| crystal | symmetry | case | theory | volume [Å³/atom] | lab value |
|---|---|---|---|---|---|
| V2MoTiN4 | P-6m2, #187 | - | DFT (PBEsol) | 9.1 | - |
| ordered Mg0.25Zn0.5Hg0.25S | I-4, #82 | - | DFT (PBEsol) | 21.5 | - |
| Ni5CuIn4 | P4/mmm | - | DFT (PBEsol) | 14.1 | - |
| CrMn3P4 | Pm | - | DFT (PBEsol) | 11.4 | - |
| CdGa4P4Se | R3m, #160 | - | r2SCAN meta-GGA | 21.6 | - |
| ilmenite-type ZnSiO3 | R-3 | +3.6% uniaxial strain along [0001] | DFT (PBEsol) | 9.3 | unstrained ZnSiO3 (C2/c): volume = 11.05 Å³/atom (diffraction) |
| orthorhombic perovskite cadmium titanium oxide | Pnma, #62 | +1.6% uniaxial strain along [001] | DFT (PBEsol) | 11.0 | unstrained CdTiO3 (Pna21): volume = 11.03 Å³/atom (diffraction) |
| KAgC2N2 | R-3m, #166 | - | DFT (PBEsol) | 23.0 | KAgC2N2 (P-31c): volume = 23.02 Å³/atom (diffraction) |